First-principles data

## In3MgBa (I-4m2, #119), (001) biaxial strain, ε = +1%
r2SCAN results
lattice parameter a: 4.887 Å
length of lattice vector c: 12.53 Å
density ρ: 5.617 g/cm^3
average nearest-neighbor distance: 3.086 Å
shortest Ba nearest-neighbour distance: 3.741 Å
largest Ba–ligand distance in the first coordination shell: 3.973 Å

## Ba2SSe (R-3m), -2.4% uniaxial strain along [0001]
HSE06 results
lattice parameter a: 4.641 Å
length of lattice vector c: 22.05 Å
density ρ: 4.672 g/cm^3
average nearest-neighbor distance: 3.232 Å
shortest Ba nearest-neighbour distance: 3.215 Å
largest Ba–ligand distance in the first coordination shell: 3.284 Å

## mercury selenide (HgSe) (Pmmn, #59)
PBEsol results
lattice parameter a: 4.338 Å
unit-cell edge length b: 13.58 Å
length of lattice vector c: 6.414 Å
density ρ: 7.372 g/cm^3
average nearest-neighbor distance: 2.624 Å
experiment: HgSe (sphalerite, F-43m): density = 8.25 g/cm³

## ordered AuBr0.5I0.5 (P-421m, #113), uniaxially strained by +1% along [110]
r2SCAN+D3(BJ) results
lattice parameter a: 4.260 Å
length of lattice vector c: 13.20 Å
density ρ: 8.330 g/cm^3
average nearest-neighbor distance: 2.517 Å
shortest I nearest-neighbour distance: 2.610 Å
largest I–ligand distance in the first coordination shell: 2.610 Å

## Y2SbTe (C2/m, #12)
r2SCAN results
lattice parameter a: 6.192 Å
unit-cell edge length b: 6.177 Å
length of lattice vector c: 6.180 Å
density ρ: 6.002 g/cm^3
average nearest-neighbor distance: 3.088 Å
average bond length from Te to its 6 closest atoms: 3.091 Å

## SrPtTeO6 (P312), -1.5% biaxial strain in the (0001) plane
r2SCAN results
lattice parameter a: 5.153 Å
length of lattice vector c: 5.494 Å
density ρ: 6.654 g/cm^3
average nearest-neighbor distance: 2.008 Å
shortest O nearest-neighbour distance: 1.937 Å
largest O–ligand distance in the first coordination shell: 2.004 Å

## In2GeSTe2 (P3m1)
r2SCAN results
lattice parameter a: 4.157 Å
length of lattice vector c: 10.97 Å
density ρ: 5.961 g/cm^3
average nearest-neighbor distance: 2.878 Å

## NiFe2Ti3 (P4/mmm, #123)
r2SCAN results
lattice parameter a: 2.947 Å
length of lattice vector c: 8.905 Å
density ρ: 6.740 g/cm^3
average nearest-neighbor distance: 2.550 Å
average bond length from Ti to its 8 closest atoms: 2.559 Å

## Y4AsBiSb2 (Cmmm, #65), (001) biaxial strain, ε = -3.6%
r2SCAN results
lattice parameter a: 8.396 Å
unit-cell edge length b: 11.84 Å
length of lattice vector c: 4.440 Å
density ρ: 6.644 g/cm^3
average nearest-neighbor distance: 2.937 Å
shortest Bi nearest-neighbour distance: 3.060 Å

## AlGa2Y2N5 (R3m, #160)
HSE06 results
lattice parameter a: 3.364 Å
length of lattice vector c: 42.09 Å
density ρ: 5.002 g/cm^3
average nearest-neighbor distance: 1.988 Å

## chalcopyrite CuInSe2 (I-42d), -0.8% uniaxial strain along [110]
r2SCAN results
lattice parameter a: 5.780 Å
length of lattice vector c: 11.73 Å
density ρ: 5.700 g/cm^3
average nearest-neighbor distance: 2.469 Å
shortest Cu nearest-neighbour distance: 2.419 Å
largest Cu–ligand distance in the first coordination shell: 2.421 Å
experiment: unstrained CuInSe2 (chalcopyrite, I-42d): density = 5.77 g/cm³; unstrained CuInSe2 (tetragonal, I-42d): a = 5.782, c = 11.62 Å

## zircon-type yttrium orthovanadate
r2SCAN results
lattice parameter a: 7.129 Å
length of lattice vector c: 6.284 Å
density ρ: 4.240 g/cm^3
average nearest-neighbor distance: 1.806 Å
d_min(V–any atom): 1.706 Å
experiment: a = 7.12, c = 6.29 Å (zircon), density = 4.22 g/cm³ (298 K)

## Al2In2PAs3 (Fmm2, #42)
HSE06 results
lattice parameter a: 8.233 Å
unit-cell edge length b: 8.259 Å
length of lattice vector c: 11.69 Å
density ρ: 4.508 g/cm^3
average nearest-neighbor distance: 2.467 Å
average bond length from Al to its 4 closest atoms: 2.457 Å

## InMg2NaSe4 (I-42m, #121)
HSE06 results
lattice parameter a: 6.241 Å
length of lattice vector c: 11.67 Å
density ρ: 3.671 g/cm^3
average nearest-neighbor distance: 2.619 Å
average bond length from Se to its 4 closest atoms: 2.649 Å

## ordered Ga2Te1.5Se1.5 (P1, #1), at 4 GPa
r2SCAN results
lattice parameter a: 6.758 Å
unit-cell edge length b: 6.824 Å
length of lattice vector c: 6.851 Å
density ρ: 5.728 g/cm^3
average nearest-neighbor distance: 2.425 Å
shortest Ga nearest-neighbour distance: 2.326 Å

## In4NAs3 (Amm2), -0.75% biaxial strain in the (001) plane
r2SCAN results
lattice parameter a: 4.077 Å
unit-cell edge length b: 8.220 Å
length of lattice vector c: 11.78 Å
density ρ: 5.871 g/cm^3
average nearest-neighbor distance: 2.408 Å
shortest As nearest-neighbour distance: 2.551 Å

## W2SrO6 (C2/m, #12)
HSE06 results
lattice parameter a: 5.075 Å
unit-cell edge length b: 8.805 Å
length of lattice vector c: 5.649 Å
density ρ: 7.273 g/cm^3
average nearest-neighbor distance: 1.959 Å
angle between the a and c axes of the conventional cell: 94.15 deg

## RuLu (Pm-3m, #221)
PBEsol results
lattice parameter a: 3.289 Å
density ρ: 12.89 g/cm^3
average nearest-neighbor distance: 2.848 Å
average bond length from Lu to its 8 closest atoms: 2.848 Å
experiment: a = 3.329 Å (diffraction)

## beta-aluminum titanate, (100) biaxial strain, ε = +0.75%
r2SCAN results
lattice parameter a: 3.569 Å
unit-cell edge length b: 9.417 Å
length of lattice vector c: 9.743 Å
density ρ: 3.687 g/cm^3
average nearest-neighbor distance: 1.852 Å
shortest O nearest-neighbour distance: 1.836 Å
experiment: Al2TiO5 (orthorhombic pseudobrookite type, Cmcm): a = 3.593, b = 9.431, c = 9.637 Å (powder, 300 K, Cmcm setting, time-of-flight neutron diffraction, on the paper's own axes); unstrained Al2TiO5 (orthorhombic, Cmcm): density = 3.62 g/cm³

## LaPtSi (Fdd2)
r2SCAN results
lattice parameter a: 6.043 Å
unit-cell edge length b: 6.048 Å
length of lattice vector c: 14.60 Å
density ρ: 9.015 g/cm^3
average nearest-neighbor distance: 2.696 Å
average bond length from Pt to its 3 closest atoms: 2.451 Å

## Al3Ga2P4As (Imm2, #44), at 2 GPa
HSE06 results
lattice parameter a: 3.870 Å
unit-cell edge length b: 3.871 Å
length of lattice vector c: 27.34 Å
density ρ: 3.398 g/cm^3
average nearest-neighbor distance: 2.363 Å
shortest P nearest-neighbour distance: 2.356 Å

## ordered AgTe0.5S1.5 (Cc, #9)
PBEsol results
lattice parameter a: 6.801 Å
unit-cell edge length b: 11.36 Å
length of lattice vector c: 7.489 Å
density ρ: 5.565 g/cm^3
average nearest-neighbor distance: 2.429 Å
angle between the a and c axes of the conventional cell: 114.9 deg
experiment: a = 6.783, b = 11.567, c = 7.693 Å (single crystal, 300 K, single-crystal X-ray diffraction, on the paper's own axes)

## La3P2S (C2/m, #12)
r2SCAN results
lattice parameter a: 7.371 Å
unit-cell edge length b: 4.254 Å
length of lattice vector c: 10.40 Å
density ρ: 5.202 g/cm^3
average nearest-neighbor distance: 2.979 Å
average bond length from S to its 6 closest atoms: 3.037 Å

## Zn2HgMgTe4 (P3m1, #156), (0001) biaxial strain, ε = -3%
HSE06 results
lattice parameter a: 4.330 Å
length of lattice vector c: 15.01 Å
density ρ: 5.901 g/cm^3
average nearest-neighbor distance: 2.680 Å
shortest Te nearest-neighbour distance: 2.652 Å
largest Te–ligand distance in the first coordination shell: 2.798 Å

## PdAuIn2 (P-3m1), +1.5% biaxial strain in the (0001) plane
r2SCAN results
lattice parameter a: 4.293 Å
length of lattice vector c: 5.430 Å
density ρ: 10.21 g/cm^3
average nearest-neighbor distance: 2.748 Å
shortest In nearest-neighbour distance: 2.780 Å
largest In–ligand distance in the first coordination shell: 2.875 Å

## LiLuC2O6 (R-3)
r2SCAN results
lattice parameter a: 4.798 Å
length of lattice vector c: 15.62 Å
density ρ: 4.831 g/cm^3
average nearest-neighbor distance: 1.469 Å
average bond length from C to its 3 closest atoms: 1.285 Å

## Pt2ZrGe3 (Pm, #6)
r2SCAN results
remark: doubtful: two programs disagree under PBEsol
lattice parameter a: 4.609 Å
length of lattice vector c: 6.105 Å
angle between the a and c axes of the conventional cell: 91.79 deg

## InCuIrHf (F-43m, #216)
r2SCAN results
lattice parameter a: 6.438 Å
density ρ: 13.67 g/cm^3
average nearest-neighbor distance: 2.788 Å

## Mo2SSeTe2 (R3m, #160)
rVV10 results
lattice parameter a: 3.444 Å
length of lattice vector c: 40.05 Å
density ρ: 6.757 g/cm^3
average nearest-neighbor distance: 2.601 Å

## Li2LaBiSe4 (P2/m)
r2SCAN results
lattice parameter a: 7.006 Å
unit-cell edge length b: 4.215 Å
length of lattice vector c: 7.276 Å
density ρ: 5.581 g/cm^3
average nearest-neighbor distance: 2.893 Å
angle between the a and c axes of the conventional cell: 110.2 deg

## Ag3AsSe4 (P-43m), -0.8% biaxial strain in the (111) plane
r2SCAN results
lattice parameter a: 5.925 Å
density ρ: 5.704 g/cm^3
average nearest-neighbor distance: 2.479 Å
shortest As nearest-neighbour distance: 2.390 Å
largest As–ligand distance in the first coordination shell: 2.394 Å
strain perpendicular to the (111) plane: 0.927 %

## Ni8La2SiGe (Immm, #71)
r2SCAN results
lattice parameter a: 5.192 Å
unit-cell edge length b: 7.974 Å
length of lattice vector c: 8.311 Å
density ρ: 8.185 g/cm^3
average nearest-neighbor distance: 2.470 Å